{"compound": "orthorhombic lutetium tantalate (LuTaO₄)", "space_group": "Cmc2₁, #36", "method": "r²SCAN+rVV10", "hole effective mass (harmonic mean over directions) [m_e]": 1.880}
{"compound": "cubic Rb₂LiYF₆", "space_group": "Fm-3m, #225", "method": "GGA-PBEsol", "remark": "without LO-TO splitting", "top zone-centre optical mode [1/cm]": 483}
{"compound": "rhombohedral Sc₃N", "space_group": "R-3c, #167", "method": "r²SCAN", "theoretical density [g/cm³]": 3.412, "mean NN distance [Å]": 2.246, "lattice constant a [Å]": 5.658, "lattice parameter c [Å]": 15.68, "⟨d⟩ from the N site to its 6 NNs [Å]": 2.246}
{"compound": "RhPt2", "space_group": "P-3m1", "method": "PBEsol+DMFT", "computed electronic band gap [eV]": 0.00}
{"compound": "CsAlC2S6", "space_group": "R-3", "method": "WC", "remark": "doubtful: it includes the strain energy of another functional's geometry", "E_form [eV/atom]": -0.33}
{"compound": "tetragonal TiSnO₄", "space_group": "I-4m2, #119", "system": "(1,1) superlattice", "method": "GGA-PBEsol", "atomic volume [Å3/atom]": 12.7}
{"compound": "cubic Ti₂WNi", "space_group": "Fm-3m, #225", "method": "LDA", "atomic volume [Å3/atom]": 13.8}
{"compound": "palmierite-type barium orthovanadate", "system": "under 8 GPa", "method": "AM05", "atomic volume [Å3/atom]": 14.4, "lab value": "Ba3V2O8 (R-3m) at ambient pressure: volume = 15.79 Å³/atom (diffraction)"}
{"compound": "trigonal TaSi₂C₃", "space_group": "P3m1, #156", "method": "HSEsol", "computed electronic band gap [eV]": 0.00}
{"compound": "hexagonal Hf₂TiMnAl₃", "space_group": "P6mm, #183", "method": "r²SCAN", "remark": "doubtful", "atomic volume [Å3/atom]": 17.3}
{"compound": "alpha-AgGaO2", "space_group": "R-3m", "system": "+6.75% shear strain between [1-100] and [11-20]", "method": "GW (G0W0 from PBEsol)", "computed electronic band gap [eV]": 1.60, "lab value": "unstrained AgGaO2 (3-layer polytype, R-3m): band gap = 2.5 eV (powder, diffuse reflectance)"}
{"compound": "tetragonal Ga₃PAs₂", "space_group": "I-4m2, #119", "system": "(001) biaxial strain, ε_∥ = +2.4%, ε_⊥ = 0", "method": "PBE0", "computed electronic band gap [eV]": 1.80}
{"compound": "rhombohedral Na₂CuSnCl₆", "space_group": "R3, #146", "method": "GGA-PBEsol", "bulk modulus B [GPa]": 34}
{"compound": "rhombohedral Y₂SbSe", "space_group": "R-3m, #166", "system": "lattice fixed to that of Sc₂SbSe", "method": "optB88-vdW+U+SOC", "mean density of states in a window of roughly ±0.2 eV centred on E_F [states/eV per atom]": 0.349}
{"compound": "tetragonal ZrIr₂Zn", "space_group": "P4/mmm, #123", "system": "-0.75% (110) biaxial strain", "method": "HSE", "mean density of states in a window of roughly ±0.2 eV centred on E_F [states/eV per atom]": 0.143, "elastic strain energy [meV per atom]": 2.198, "mean in-plane stress σ_∥ (positive = tensile) [GPa]": -3.160}
{"compound": "vanadium dioxide(R)", "system": "-0.75% (110) biaxial strain", "method": "GGA-PBEsol", "mean density of states in a window of roughly ±0.2 eV centred on E_F [states/eV per atom]": 0.505, "DOS spin polarization near E_F [%]": 75.17, "largest local magnetic moment (spin contribution) [μ_B]": 0.847, "elastic strain energy [meV per atom]": 2.113, "mean in-plane stress σ_∥ (positive = tensile) [GPa]": -4.772}
{"compound": "trigonal In₂Au₂Sn", "space_group": "P-3m1, #164", "method": "mBEEF", "E_form [eV/atom]": -0.24}
{"compound": "Ga5N4P", "space_group": "Imm2", "method": "PET-OMAD-S (machine-learned potential)", "remark": "without LO-TO splitting", "top zone-centre optical mode [1/cm]": 632}
{"compound": "ZrAu5Sb", "space_group": "P4/mmm", "method": "r²SCAN+SOC", "E_form [eV/atom]": -0.20}
{"compound": "AgMgSn", "space_group": "I4mm", "system": "on the lattice of AgInSn", "method": "LDA", "mean density of states in a window of roughly ±0.2 eV centred on E_F [states/eV per atom]": 0.379}
{"compound": "rhombohedral Cs₃Ag₃P₂", "space_group": "R-3m, #166", "method": "PBEsol+D3", "hole effective mass (harmonic mean over directions) [m_e]": 1.207}
{"compound": "orthorhombic Au₂CuAl", "space_group": "Cmmm, #65", "method": "PET-OMat-S (machine-learned potential)", "minimum optical phonon frequency ω_min at the Γ point (imaginary modes negative) [1/cm]": 36.61}
{"compound": "trigonal Ta₂W₃Ru₄", "space_group": "P-3m1, #164", "system": "lattice fixed to that of Ta₂W₃Mo₄", "method": "HSE", "remark": "doubtful", "mean density of states in a window of roughly ±0.2 eV centred on E_F [states/eV per atom]": 0.693}
{"compound": "tetragonal Au₅Cu₃", "space_group": "P4/mmm, #123", "method": "EAM (force field)", "Voigt–Reuss–Hill shear modulus [GPa]": 35.13, "VRH Young's modulus [GPa]": 97.22, "C11 [GPa]": 200.4, "C12 [GPa]": 105.6, "C13 [GPa]": 129.8, "C33 [GPa]": 141.8}